We ran r²SCAN+rVV10 on B4AsP3 (Pmn21) and found that its density is 3.63 g/cm³, its energy above competing phases is 20 meV/atom and its cohesive energy is 5.24 eV/atom. When ordered In0.25Al0.75S (P2/m) is calculated with r²SCAN+rVV10, the formation energy is -0.9 eV/atom. When CaAlCrO4 (P21/m) is calculated with r²SCAN, the volume is 11 Å³/atom. We ran r²SCAN+rVV10 on Cs3Lu2Sc7Te12 (C2/m) and found that its magnetic moment is 0.0 μB/atom. We ran HSE on CsKCuPO4 (P212121) and found that its calculated least direct gap is 4.19 eV. We ran r²SCAN on the Ti4Nb2HgB10O2 (0001) surface (P-6m2) and found that its work function is 4.7 eV. We ran r²SCAN+rVV10 on RaLa2SnOS (P4/nmm) and found that its magnetic moment is 0.0 μB/atom. We ran the study of doping limits (r²SCAN, against HSE06's band edges) on CuMgBeAlS4 (Pc) and found that its p-type doping limit above the valence-band top is 0.76 eV and its n-type doping limit below the conduction-band bottom is 1.91 eV. We ran r²SCAN on Ge5Se4S (C2/m) and found that its density is 5.44 g/cm³, its energy above competing phases is 120 meV/atom and its cohesive energy is 3.38 eV/atom. We ran r²SCAN on Mg2VRh4Al (Fd-3m) and found that its mean surface energy of the equilibrium shape is 2.01 J/m², its flatness of the equilibrium shape is 1, its elongation of the equilibrium shape is 1, its sphericity of the equilibrium shape is 0.94 and its formation energy of a 5 nm particle is -0.473 eV per atom. When SrLa3Al4O12 (Im-3m) is calculated with r²SCAN, the density is 6.13 g/cm³, the energy above competing phases is 21 meV/atom, the cohesive energy is 6.53 eV/atom and the states at Fermi level is 0.42 per eV per atom. We ran r²SCAN on Cd2Sn7Te10 (R3m) and found that its magnetic moment is 0.0 μB/atom. When CaCuF4 (I4/mcm) is calculated with r²SCAN+rVV10, the volume is 12 Å³/atom. Experiment gives it a volume of 12.43 Å³/atom (diffraction). When Rb2ZnSiTe2Se2 (P-421m) is calculated with r²SCAN+rVV10, the magnetic moment is 0.0 μB/atom. We ran r²SCAN on a Ne interstitial (Ne_{i}) in Ba3In2N4 (C2/c) and found that its binding energy of one added Ne atom is -1.02 eV, its volume that one added Ne atom takes up is 16.3 Å³ and its change of the cell's net moment with one Ne atom added is 0.00 μB. When the ordered Ge0.5Si0.5 (02-21) surface (R-3m) is calculated with r²SCAN, the surface energy is 1.4 J/m2. When Se at the Br position (Se_{Br}) in LiMgTeBr (Pca21) is calculated with the study of a defect (r²SCAN+rVV10, along one configuration coordinate), the room-temperature width of the acceptor's emission band is 0.49 eV and the defect's Huang-Rhys factor is 31.1. We ran HSE on SrPdSn2O6 (Cmmm) and found that its calculated least direct gap is 2.92 eV. When AlMo(PO4)3 (P21/c) is calculated with r²SCAN, the calculated band gap is 1.9 eV. We ran the study of a defect (r²SCAN+rVV10, against HSE06's band edges) on a H interstitial (H_{i}) in Ca3Pb2SnTe6 (C2/m) and found that its defect's formation energy in mid-gap, under the growth that favours it is 1.64 eV. When Ag15CuCd8Ge8Se32 (P1) is calculated with HSEsol, the formation energy is -0.4 eV/atom. We ran HSE on Sc3InS6 (R3) and found that its calculated least direct gap is 2.85 eV, its calculated band gap with spin-orbit coupling is 2.39 eV, its density is 3.43 g/cm³ and its energy above competing phases is 49 meV/atom. We ran r²SCAN+rVV10 on K2SbOF5 (P4nc) and found that its formation energy is -2.6 eV/atom. When Ca6Lu4CoNi15GaSi3 (P-1) is calculated with r²SCAN, the density is 7.43 g/cm³, the energy above competing phases is 81 meV/atom, the cohesive energy is 4.42 eV/atom and the states at Fermi level is 0.56 per eV per atom. We ran r²SCAN on the Zn15PtHf16O48 (112) surface (P1) and found that its surface energy is 1.5 J/m2. When the WIr (001) surface (P2/m) is calculated with r²SCAN, the surface energy is 1.6 J/m2. When Na2Ta3B8 (R-3m) is calculated with r²SCAN, the density is 7.81 g/cm³, the energy above competing phases is 64 meV/atom, the cohesive energy is 6.31 eV/atom and the states at Fermi level is 0.20 per eV per atom. We ran r²SCAN on Tl2Si3O7 (P-421m) and found that its electronic permittivity by r2SCAN is 3.39. We ran HSE on ordered MgSe0.5S0.5 (P-6m2) and found that its calculated band gap is 3.5 eV. When reidite (zirconium orthosilicate) is calculated with r²SCAN, the density is 5.15 g/cm³, the energy above competing phases is 69 meV/atom and the cohesive energy is 6.97 eV/atom. Experimentally, it has a density of 5.16 g/cm³ (reidite, scheelite type). We ran PET-MAD on the (11-2) surface of Cu4Be (P21/m) and found that its adsorption energy of whole H2O by a learned potential, which relaxed the structures is -0.52 eV. When Sr4HgAs2S2 (I4/mmm) is calculated with r²SCAN, the volume is 31 Å³/atom.